DFT results

crystal  space group  system  measured  theory  remark  result
B19 VPt  -  -  -  PET-OMAD-S (machine-learned potential)  without LO-TO splitting  highest optical phonon frequency at Γ 265 1/cm
Nb2PtNi  I4/mmm  -  -  HSE06  without LO-TO splitting  highest optical phonon frequency at Γ 276 1/cm
TaNb2Ru6Pt3  C2/m, #12  -  -  HSE06  -  heat of formation -0.6 eV/atom
AlGa4N3O3  Pmm2, #25  -  -  r2SCAN  -  calculated E_gap 2.5 eV
Ru2Ni4AlGe5  I4/mmm, #139  -  -  LDA  doubtful: it includes the strain energy of another functional's geometry  alloy formation enthalpy from the P4/mmm parent compounds RuNi2Al3 and RuNi2Ge3 -8.137 meV/atom
GeSbTe3  R3m, #160  -  -  r2SCAN+rVV10  -  density of states N(E) averaged over approximately EF ± 0.2 eV 0.462 states/eV per atom
Ta3CN2  P-62m, #189  -  -  PBEsol  -  calculated E_gap 0.0 eV
BeZnSeTe  P3m1, #156  -  -  LDA  -  volume per atom 21 Å3/atom
CdS  R3m, #160  biaxially strained by +1.5% in the (0001) plane  -  HSE06  -  lowest ω_opt(Γ) (< 0 if imaginary) 32.26 1/cm
Nb3Zn2  I4/mmm  -  -  MACE-MPA-0 (machine-learned potential)  -  elastic stiffness constant C44 22.09 GPa; ν (Hill average) 0.377
BaEu4Y  P4/mmm  -  -  HSE06  doubtful: it relaxed to a cell whose proportions differ from the given one's by over 8%  heat of formation 0.1 eV/atom
ordered SrSe0.5S2.5  P1, #1  -  -  r2SCAN  -  volume per atom 26 Å3/atom
wolframite-type MgWO4  P2/c, #13  -  volume = 10.98 Å³/atom (diffraction)  LDA  -  volume per atom 11 Å3/atom
InAl3P2Sb2  Cmm2  -  -  r2SCAN  -  electron effective mass 0.22 mₑ
L21 ZrPd2In  -  -  -  LDA  -  lowest ω_opt(Γ) (< 0 if imaginary) 85.57 1/cm
Rb4GaBr5  I4, #79  lattice parameters set to K4GaBr5 values  -  LAK  -  calculated E_gap 3.8 eV
Mg2Bi2S4BrCl  Cm, #8  -  -  HSE06  -  bulk modulus 35 GPa
MnNi3Ga2  P-3m1  -0.75% biaxial strain in the (0001) plane  -  r2SCAN+rVV10  -  magnetic moment 0.8 μB/atom
Ir3PtAl4  P4/mmm  -  -  r2SCAN  -  heat of formation -1.0 eV/atom
CoNiAl2  P4/mmm, #123  lattice parameters set to CoNiZn2 values  -  LDA  -  density of states N(E) averaged over approximately EF ± 0.2 eV 0.361 states/eV per atom; Fermi-surface average of vF 5.388 10⁵ m/s
SrO2  Cmcm, #63  uniaxial strain ∥ [001]: +2.25%  -  PBEsol  -  low-frequency dielectric constant 8
FrKF2  R-3m  -  -  PET-MAD-S 1.6 (machine-learned potential)  -  heat of formation -2.8 eV/atom
Zr2NbVN4  P3m1, #156  -  -  MACE-MPA-0 (machine-learned potential)  -  volume per atom 11 Å3/atom
CoAuSn2  P-3m1, #164  -  -  LDA  -  heat of formation -0.2 eV/atom
Nb4ZnAlN2  P-6m2, #187  -  -  PET-OMat-S (machine-learned potential)  doubtful: it relaxed to a cell whose proportions differ from the given one's by over 8%  elastic stiffness constant C44 103.1 GPa; ν (Hill average) 0.296; longitudinal acoustic velocity (polycrystalline average) 6.079 km s⁻¹; transverse elastic wave velocity in the polycrystal 3.275 km s⁻¹; θD^el 445.8 K
Cd3Zn3S5Te  P3m1, #156  -  -  r2SCAN+D4  doubtful: the gap is so narrow that the bands may be crossed or inverted  calculated E_gap 0.1 eV
1T-PtSe2  P-3m1, #164  uniaxial strain ∥ [11-20]: +1%  -  vdW-DF2  -  lowest ω_opt(Γ) (< 0 if imaginary) 136.5 1/cm
AlInWO6  P312, #149  biaxially strained by +2% in the (10-10) plane  -  PBEsol  -  lowest ω_opt(Γ) (< 0 if imaginary) 110.6 1/cm; mean electronic dielectric constant ε∞ 5.939; mean long-wavelength refractive index 2.437
Cu4SiGeTe6  Cm, #8  -  -  PBEsol  -  volume per atom 26 Å3/atom
La2InGe  Amm2, #38  -  -  PBEsol  without LO-TO splitting  highest optical phonon frequency at Γ 171 1/cm
BaSrLa2F10  C2, #5  -  -  BEEF-vdW  -  volume per atom 17 Å3/atom
ZnGeO3  Amm2, #38  uniaxial strain ∥ [010]: +3%  -  SevenNet-l3i5 (machine-learned potential)  -  volume per atom 15 Å3/atom